RhPt2Ni in P3m1 (on the lattice of CoPt2Ni) was studied in r2SCAN, where its net magnetization equals 0.66 μB/atom.
1T-SnSe$_2$ was studied in PBEsol+D3(BJ) (remark: without LO-TO splitting), where its maximum zone-center phonon frequency (no LO-TO splitting) equals 245 cm⁻¹.
ordered In$_{0.5}$Al$_{0.5}$P$_{0.5}$Sb$_{0.5}$ in P3m1, No. 156 ((10-10) plane strained biaxially by +2%, remaining dimensions unchanged) was studied in PW91, where its DOS near E$_F$ (about ±0.2 eV) equals 0.077 states/eV per atom, its energy difference ΔE with respect to the unstrained lattice equals 8.616 meV per atom and its half-trace of the in-plane stress tensor (compression negative) equals 2.277 GPa.
Within PBE, SrGa$_2$P$_2$ in P6$_3$/mmc, No. 194 is found to have a volume per atom of 22.9 Å³ per atom.
Within PBEsol, Mo$_2$O$_3$S$_3$ in C2/m, No. 12 is found to have a unit-cell parameter a of 8.463 angstrom, a unit-cell parameter b of 9.336 angstrom, a lattice parameter c of 3.761 angstrom, a ρ$_{calc}$ of 3.756 g/cm^3, an average nearest-neighbor distance ⟨d$_{NN}$⟩ of 2.047 angstrom and a β (conventional cell) of 90.04 degrees.
Within PBE, CaZn$_2$As$_2$ in P-3m1, No. 164 (in the unit cell of SrZn$_2$As$_2$) is found to have a calculated electronic band gap of 0.28 eV.
ordered Hf$_{0.375}$Ti$_{0.625}$N in P4mm, No. 99 was studied in PBE, where its volume per atom equals 10.5 Å³ per atom.
Within PBE, ScBiAl2O6 in R3 (-1.6% uniaxial strain along [0001]) (remark: without LO-TO splitting) is found to have a maximum zone-center phonon frequency (no LO-TO splitting) of 700 cm⁻¹.
Within r2SCAN+D4, AuGaSeTe in R3m (remark: doubtful: it includes the strain energy of another functional's geometry) is found to have an E$_f$ of -0.14 eV/atom.
Within PBE, Ga3O4 in Fd-3m is found to have a DOS near E$_F$ (about ±0.4 eV) of 0.203 states/eV per atom.
3C-SiC (biaxial ε$_∥$ = -0.5%, (111) plane) was studied in PBEsol, where its energy difference ΔE with respect to the unstrained lattice equals 0.991 meV per atom and its half-trace of the in-plane stress tensor (compression negative) equals -3.024 GPa.
AuNiBi2 in P-3m1 was studied in vdW-DF-C09, where its bulk elastic modulus equals 94 GPa.
Within PBEsol, CdZn4S5 in R3m (+2.25% uniaxial strain along [0001]) is found to have a volume per atom of 20.5 Å³ per atom.
Within PBE+U, SrDyMn$_4$O$_7$ in C2, No. 5 is found to have a unit-cell parameter a of 8.936 angstrom, a unit-cell parameter b of 9.297 angstrom, a lattice parameter c of 6.312 angstrom and a β (conventional cell) of 134.9 degrees.
Within PBEsol, ordered Ba$_{0.5}$Sr$_{0.5}$RuO$_3$ in Imm2, No. 44 (+3% [010] uniaxial strain) is found to have a calculated electronic band gap of 0.00 eV.
Ti$_3$CN$_2$ in Cmcm, No. 63 was studied in GFN1-xTB (tight binding), where its Hill-averaged shear modulus G$_H$ equals 119.5 GPa, its Hill Young's modulus E$_H$ equals 308.7 GPa, its frequency of the highest optical mode at Γ in the computed cell equals 554.6 cm⁻¹, its energy relative to the Cmmm ordering equals -3.099 meV per atom, its polycrystalline Poisson's ratio ν (Hill average) equals 0.292 and its polycrystalline P-wave velocity equals 8.684 km s⁻¹.
RuCoNi$_2$ in R-3m, No. 166 was studied in PBEsol, where its ħω_p,c equals 4.878 eV, its ρ$_{0λ}$ averaged over transport directions equals 5.271 10⁻¹⁶ Ω m², its in-plane ρ$_0$ × λ (⊥ c) equals 4.578 10⁻¹⁶ Ω m² and its ρ$_{0λ}$ along c equals 7.558 10⁻¹⁶ Ω m².
Within AM05, VHfSi$_2$ in Pmmm, No. 47 (in the unit cell of VTiSi$_2$) is found to have a DOS near E$_F$ (about ±0.2 eV) of 0.589 states/eV per atom and an avg. Fermi velocity v$_F$ of 4.391 10⁵ m/s.
Within MACE-MPA-0 (machine-learned potential), CoNiSi$_4$ in P4/mmm, No. 123 is found to have an E$_f$ of -0.45 eV/atom.
A 2D sheet of TaS$_2$ was studied in PBEsol, where its DOS near E$_F$ (about ±0.2 eV) equals 0.486 states/eV per atom.
As measured, LiBeAs (ZrSiS type, P4/nmm) has a density of 3.41 g/cm³ (single crystal). LiBeAs in P6$_3$/mmc, No. 194 was studied in PBE, where its unit-cell parameter a equals 3.777 angstrom, its lattice parameter c equals 7.606 angstrom, its ρ$_{calc}$ equals 3.211 g/cm^3 and its average nearest-neighbor distance ⟨d$_{NN}$⟩ equals 2.418 angstrom.
Within PBE, MgAl in R-3m, No. 166 (+1% [1-100] uniaxial strain) is found to have a volume per atom of 19.9 Å³ per atom.
In the lab, MgZnO2 (alloy, P63mc) shows a band gap of 4.5 eV (film). MgZnO2 in Pmc21 (+1.5% shear strain between [001] and [100]) was studied in PBE+D2, where its calculated minimum direct band gap equals 2.139 eV.
Within PET-MAD-S 1.6 (machine-learned potential), K3ScF2Cl4 in I4/mmm is found to have a volume per atom of 35.8 Å³ per atom.
AgCu$_2$Br$_3$ in Cmcm, No. 63 was studied in AM05 (remark: doubtful: it relaxed to a cell whose proportions differ from the given one's by over 8%), where its E$_f$ equals -0.21 eV/atom.
ZrCrN$_2$ in R-3m, No. 166 (under 6 GPa pressure) was studied in PBEsol, where its DOS near E$_F$ (about ±0.2 eV) equals 0.207 states/eV per atom, its avg. Fermi velocity v$_F$ equals 6.340 10⁵ m/s, its near-E$_F$ spin polarization equals -90.29 % and its highest spin moment of any atom equals 2.087 μB.
A sheet of WMoSe4 (+0.75% uniaxial strain in its plane, at right angles to a shortest lattice vector) was studied in Stillinger-Weber (force field), where its energy difference ΔE with respect to the unstrained lattice equals 0.623 meV per atom and its in-plane uniaxial stress (+ tensile, − compressive) equals 0.851 N/m.
Within PBEsol, LiW$_2$O$_4$ in Fd-3m, No. 227 (under 9 GPa pressure) is found to have a unit-cell parameter a of 8.184 angstrom, a ρ$_{calc}$ of 10.63 g/cm^3, an average nearest-neighbor distance ⟨d$_{NN}$⟩ of 1.831 angstrom, a minimum distance from O to its nearest neighbors of 1.738 angstrom, a maximum first-shell bond length around oxygen of 1.738 angstrom and a change in cell volume of -4.128 %.
Within PBE, IrAl in P3m1, No. 156 ((0001) plane strained biaxially by -3%, remaining dimensions unchanged) is found to have a DOS near E$_F$ (about ±0.2 eV) of 0.557 states/eV per atom, an energy difference ΔE with respect to the unstrained lattice of 39.19 meV per atom and a half-trace of the in-plane stress tensor (compression negative) of -15.76 GPa.
Mn$_3$Co$_3$In$_2$ in P-4m2, No. 115 was studied in PBEsol, where its ρ$_{calc}$ equals 8.739 g/cm^3, its average nearest-neighbor distance ⟨d$_{NN}$⟩ equals 2.654 angstrom, its unit-cell parameter a equals 3.765 angstrom, its lattice parameter c equals 7.656 angstrom and its avg. NN distance at the In site (12 neighbors) equals 2.677 angstrom.
ordered HTa$_{0.5}$Nb$_{0.5}$O$_3$ in R3, No. 146 was studied in LDA (remark: doubtful: it includes the strain energy of another functional's geometry), where its E$_f$ equals -2.10 eV/atom.
KAlMo$_2$O$_8$ in P-3m1, No. 164 ((0001) plane strained biaxially by +2.4%, remaining dimensions unchanged) was studied in PBE, where its average nearest-neighbor distance ⟨d$_{NN}$⟩ equals 1.890 angstrom, its minimum distance from K to its nearest neighbors equals 3.017 angstrom and its maximum first-shell bond length around potassium equals 3.895 angstrom.